Calculated properties

1. alpha-boron, under biaxial strain of +1.2% in the (0001) plane: LDA energy difference ΔE with respect to the unstrained lattice 3.537 meV atom⁻¹, average in-plane stress (tensile positive) 6.715 GPa
2. Ga2InB2As5 in R3m, at 6 gigapascals: r2SCAN+D3(BJ) volume per atom 18.6 Å^3/atom
3. monoclinic Cu2SiS3 in Cc, +1.2% uniaxial strain along [001]: PBEsol volume per atom 17.1 Å^3/atom
4. Tl2S in P-3m1: r2SCAN-L volume per atom 32.9 Å^3/atom; vs experiment: volume 28.71 Å³/atom (diffraction)